Compound & Space group & Case & Theory & Remark & Result & expt. \\
\hline
Ba$_{6}$PtTi$_{5}$O$_{18}$ & P3m1 & element: Pt & PBEsol+U+V & - & average Hubbard interaction ⟨U⟩ by the linear-response (LR) method 5.50 eV; mean linear-response V (metal–ligand) 1.00 eV; fraction of d character at the top of the valence band in PBEsol+U+V 10 % & - \\
Mg$_{14}$HgFeSi$_{8}$O$_{32}$ & P$\bar{1}$ & - & r2SCAN+U & the magnetic order is undecided & maximum local magnetic moment 3.49 μ_B; saturation magnetic polarisation J$_{s}$ 0.08 T; energy by which FM order is favored over the best competing order 0.0 meV per magnetic atom & - \\
ScAlCO & P6$_{3}$mc & - & r2SCAN+rVV10 & - & volume 11.5 Å^3/atom & ScAlCO (R-3m): volume = 11.55 Å³/atom (293 K, diffraction) \\
CuHg$_{2}$InS$_{4}$ & Pmn2$_{1}$ & - & r2SCAN+rVV10 & - & magnetization M 0.00 Bohr magnetons per atom & - \\
AuIn$_{3}$P$_{2}$Te$_{2}$ & P$\bar{4}$m2 & - & r2SCAN+rVV10 & - & volume 29.0 Å^3/atom & - \\
GaRuO$_{4}$(100) & P2/c & - & r²SCAN & - & surface energy γ 1.16 J/m^2 & - \\
La$_{5}$AlSi$_{2}$O$_{13}$ & Pm & - & r²SCAN & - & elastic shear modulus 56 GPa; Young's modulus 146 GPa & - \\
Ca$_{2}$Bi$_{2}$Te$_{5}$ & P$\bar{3}$m1 & neutral vacant Te site (VTe), under tellurium-rich conditions & r2SCAN+rVV10 & - & ΔE$_{f}$ 2.17 eV & - \\
ErAgW$_{2}$O$_{8}$ & C2/m & - & r²SCAN & - & r2SCAN electronic dielectric constant 4.52 & - \\
Hf$_{6}$In$_{2}$N & P$\bar{3}$m1 & - & r²SCAN & - & elongation of the Wulff polyhedron 1.18; Wulff shape flatness 1; area fraction of the dominant facet family in the Wulff shape 36 %; area-averaged γ of the equilibrium crystal shape (ECS) 1.72 J/m^2; formation energy of a 5-nanometer particle -0.313 eV per atom; degree of sphericity of the equilibrium crystal habit 0.94 & - \\
La$_{3}$SbO$_{7}$(001) & Cmcm & - & r²SCAN & - & surface energy γ 1.18 J/m^2 & - \\
AgCd$_{2}$InS$_{4}$ & Cm & - & G0W0 with spin-orbit coupling & - & calculated electronic band gap 1.28 eV & - \\
zinc blende CdTe & F$\bar{4}$3m & face: (2 1 0) & r2SCAN+rVV10 & - & area-averaged γ of the equilibrium crystal shape (ECS) 0.38 J/m^2; area fraction of the dominant facet family in the Wulff shape 93 %; Wulff shape flatness 1; elongation of the Wulff polyhedron 1; degree of sphericity of the equilibrium crystal habit 0.922; formation energy of a 5-nanometer particle -0.410 eV per atom & - \\
Heusler Co$_{2}$MnSn(110) & - & - & r²SCAN & - & F adsorption energy (r2SCAN) -1.013 eV & - \\
CsCl-type NiAl(110) & - & - & the study of adsorption in the RPA (on RPBE's orbitals and structures) & - & ΔE$_{RPA}$(top − best non-top site) for CO -0.24 eV; random-phase approximation (RPA) energy of atop-bound H minus that at its lowest-energy alternative site 0.20 eV & - \\
Pr$_{4}$RuAg & F$\bar{4}$3m & - & r2SCAN+rVV10 & - & volume 27.9 Å^3/atom & - \\
La$_{2}$Rh$_{4}$Sb$_{3}$ & Cmce & - & r²SCAN & - & elastic shear modulus 44 GPa; Young's modulus 117 GPa & - \\
gittinsite (CaZrSi$_{2}$O$_{7}$) & - & - & HSEsol & - & magnetization M 0.00 Bohr magnetons per atom & - \\
scheelite SrWO$_{4}$ & - & - & r2SCAN+rVV10 & - & ρ 6.45 g/cc; E$_{hull}$ (compound itself excluded from the hull) -106 meV/atom; cohesive energy E$_{c}$ 6.55 eV per atom & density = 6.35 g/cm³ (scheelite, calculated from X-ray cell) \\
Mg$_{4}$Rh$_{7}$Ge$_{6}$ & Im$\bar{3}$m & - & r²SCAN & - & magnetization M 0.00 Bohr magnetons per atom & - \\
InSbSe & Pm & - & r2SCAN+rVV10 & - & area fraction of the dominant facet family in the Wulff shape 66 % & - \\
LiH5C3O4 & P21/c & - & r2SCAN+rVV10 & - & area-normalized exfoliation energy 11.83 meV/Å² & - \\
IrAl$_{2}$ & Pnma & - & r²SCAN & - & bulk modulus B$_{0}$ 173 GPa & - \\
CsSrH$_{3}$ & Pm$\bar{3}$m & - & HSE06 & - & calculated electronic band gap 3.85 eV & - \\